At the r2SCAN+rVV10 level, BaCHF2 [P-3, no. 147] (remark: no self-trapped carrier was found) shows a self-trapping energy E_ST of a hole of 0.00 eV.
According to r2SCAN+U, Ba4Mn3Ti(P2O7)4 [P1, no. 1] (remark: the magnetic order is undecided) has a largest local moment of 4.21 μB, a J_s of 0.14 T and a ferromagnetic stabilization energy relative to the lowest competing magnetic order of -5 meV per magnetic atom.
Experiment gives KBiSe2 (R-3m) a band gap of 1.09 eV (powder, diffuse reflectance). Experiment gives KBiSe2 (alloy, Fm-3m) a band gap of 0.84 eV (diffuse reflectance). According to HSE06 hybrid DFT, β-KBiSe2 has a calculated lowest direct bandgap of 2.10 eV and a calculated E_gap with SO coupling of 1.18 eV.
According to r2SCAN meta-GGA, RbCr3O5 [C2/m, no. 12] has a largest local moment of 2.42 μB, a J_s of 0.33 T and a ferromagnetic stabilization energy relative to the lowest competing magnetic order of -71 meV per magnetic atom.
At the r2SCAN+rVV10 level, a neutral tellurium vacancy in Cs5LaBi4Te10 [Cmcm, no. 63] shows a M_tot(with vacancy) − M_tot(pristine) of 0.00 μB.
At the r2SCAN+rVV10 level, RbTi4TaO2N4 [P63/mmc, no. 194] shows a volume of 10.7 Å³ per atom.
At the r2SCAN+rVV10 level, Li6GeTe [I41/amd, no. 141] shows a volume of 16.4 Å³ per atom.
According to HSE06 hybrid DFT, Ba2Be2ThO6 [C2/m, no. 12] has a calculated lowest direct bandgap of 5.48 eV.
According to r2SCAN meta-GGA, Na2Ba4C12H7 [P-3m1, no. 164] has an E_form of -0.29 eV atom⁻¹.
According to DFT (PBEsol), Ni3AuN [Pm-3m, no. 221] has a crystal density of 11.92 g/cm³, a signed distance to the hull of all other phases (positive above) of -47 meV/atom and a DOS at the Fermi level of 1.02 per eV per atom.
At the r2SCAN meta-GGA level, Ti3Ru3Pt2 [P2/m, no. 10] shows an E_form of -0.68 eV atom⁻¹.
At the r2SCAN+U level, WSi2O6 [Pbcn] shows a compression modulus of 124 GPa.
At the the study of adsorption in HSE06 (starting from r2SCAN's structures) level, the (0001) facet of Ta2Mo2O11 [R-3m, no. 166] shows a ΔE_ads(OH) at the HSE06 level of 2.79 eV.
According to r2SCAN meta-GGA, MgGa26N27 [F-43m, no. 216] has a volume of 11.4 Å³ per atom.
According to DFT (PBEsol), the (110) facet of BaCoGa6 [P4/mmm, no. 123] (spin polarization neglected) has a specific surface energy of 0.98 J/m^2.
At the r2SCAN meta-GGA level, the (001) surface of Y2AlSi [Amm2] shows a specific surface energy of 0.97 J/m^2.